DFT results

Task: estimate the MACE-MPA-0 (machine-learned potential) result for NbLaO₄ (P4̄m2, No. 115) (remark: without LO-TO splitting).
Answer: ω_max(Γ) 618 cm-1
When NbLaO4 (C2/c) is measured, the highest zone-centre phonon is 803 cm⁻¹ (at room temperature, by Raman spectroscopy, on a polycrystal).

Task: estimate the DFT (LDA) result for WCaPb₂O₆ (Fm3̄m, No. 225) (remark: doubtful: it includes the strain energy of another functional's geometry).
Answer: formation energy -2.21 eV per atom

Task: estimate the PBE+D3 result for Zn₂SSe (P4̄m2, No. 115) (remark: doubtful).
Answer: volume per atom 20.8 Å³ per atom

Q: What does PET-OMAD-S (machine-learned potential) give for Sn2Ge3Si3 (Pm)?
A: The volume per atom is 24.4 Å³ per atom.

Q: What does WC give for SnSi₅ (P2₁/m, No. 11) (+2% biaxial strain parallel to (001)) (remark: doubtful: the gap is so narrow that the bands may be inverted)?
A: The harmonic average of the effective mass of holes over crystal directions is 0.227 m₀.

Q: What does DFT-PBEsol give for SnSi₄C₅ (Cm, No. 8) (under uniaxial strain of +0.5% in the [010] direction)?
A: The effective mass of electrons is 0.29 m₀.

Q: What does Stillinger-Weber (force field) give for 18R-ZnS (under uniaxial strain of -1% in the [0001] direction)?
A: The volume per atom is 19.7 Å³ per atom.
When unstrained ZnS (10-layer polytype, P63mc) is measured, the volume is 19.76 Å³/atom (diffraction).

Q: What does PET-OMAD-S (machine-learned potential) give for TaTiN₂ (P4/mmm, No. 123)?
A: The formation energy is -1.55 eV per atom.

Q: What does DFT-PBEsol give for AgSb2 (P21/c)?
A: The calculated E_gap is 0.26 eV.

Q: What does DFT-r2SCAN give for SnSi₂Ge₃ (I4̄m2, No. 119)?
A: The lowest q = 0 optical phonon frequency ν_opt (minus sign if imaginary) is 64.94 cm-1.

Q: What does PET-OMat-S (machine-learned potential) give for L12 Ni₃Pt?
A: The K_0 is 207 GPa.

Task: estimate the r2SCAN+D3(BJ) result for Al₄TeSeS₂ (P3m1, No. 156).
Answer: harmonic average of the effective mass of holes over crystal directions 0.313 m₀, G_Hill 19.09 GPa, Hill-averaged Young's modulus 47.48 GPa, elastic stiffness constant C11 102.3 GPa and elastic stiffness constant C12 27.42 GPa

Task: estimate the DFT-PBEsol result for ZnPd₂Ti (P4/mmm, No. 123) (biaxially strained by +3% in the (001) plane, cell otherwise fixed).
Answer: mean NN distance 2.732 Å, shortest Zn–X distance (X in the first shell) 2.735 Å and maximum first-shell bond length around zinc 2.808 Å

Task: estimate the DFT-PBE result for RuLiF₆ (R3̄, No. 148).
Answer: volume per atom 13.8 Å³ per atom

Task: estimate the DFT-PBE result for NiRuHf₂ (Immm, No. 71).
Answer: volume per atom 16.6 Å³ per atom

Task: estimate the DFT-PBEsol result for FeLiAs (P4/nmm, No. 129) (treated as non-magnetic) (remark: doubtful: it includes the strain energy of another functional's geometry).
Answer: total energy with respect to the ferromagnetically initialised solution 1.62 meV per Fe atom

Q: What does SevenNet-l3i5 (machine-learned potential) give for Sn₂Ge₅Se₇ (C2/m, No. 12)?
A: The volume per atom is 24.4 Å³ per atom.

Task: estimate the rSCAN result for a sheet of Bi2Sb4Te9 (-1% biaxial strain in its plane).
Answer: effective mass of electrons 0.11 m₀

Task: estimate the GLLB-SC result for Cd₂SeSO₈ (Amm2, No. 38) (+0.8% biaxial strain parallel to (001)).
Answer: harmonic average of the effective mass of holes over crystal directions 2.323 m₀

Q: What does PET-OMat-S (machine-learned potential) give for CuCo (R3̄m, No. 166)?
A: The volume per atom is 11.3 Å³ per atom.

Q: What does DFT-r2SCAN give for AlW₂Hf₂C₃ (P3̄m1, No. 164) (-3% biaxial strain parallel to (0001))?
A: The perpendicular strain ε_⊥ along the (0001) normal is 2.014 %.

Task: estimate the DFT-PBEsol result for SnZr₂O₃ (P6̄m2, No. 187).
Answer: mean density of states in a window of roughly ±0.2 eV centred on E_F 0.516 states/eV per atom

Q: What does DFT-r2SCAN give for hcp La (P63/mmc)?
A: The unit-cell edge length a is 3.823 Å, the c lattice constant is 6.002 Å, the theoretical density is 6.072 g/cc, the mean NN distance is 3.725 Å, the shortest La–X distance (X in the first shell) is 3.725 Å and the maximum first-shell bond length around lanthanum is 3.823 Å.
Experiment gives La (hcp, P63/mmc) a density of 6.174 g/cm³.

Task: estimate the PET-OMat-S (machine-learned potential) result for Mo₃WN₄ (P2/m, No. 10).
Answer: G_Hill 217.9 GPa and Hill-averaged Young's modulus 540.7 GPa